DFT results

Compound	Symmetry	System	Theory	Remark	Highest phonon wavenumber at q = 0 (without LO–TO splitting) [1/cm]	measured
C₂BiO₃	C2/m	(100)-plane biaxial strain: -2.4%, cell clamped out of plane	rVV10	without LO-TO splitting	1765	-
SrNiMnZn	R3m	-	r²SCAN	without LO-TO splitting	236	-
zirconium titanate	I4̄m2	-	r²SCAN+D3(BJ)-ATM	without LO-TO splitting	668	ZrTiO4 (zirconium titanate, Zr/Ti disordered, Pbcn): highest zone-centre phonon 790 cm⁻¹ (powder, Raman spectroscopy)
K₄HClBr₂	P2/m	(001) biaxial strain, ε = +1.5%	r²SCAN	without LO-TO splitting	476	-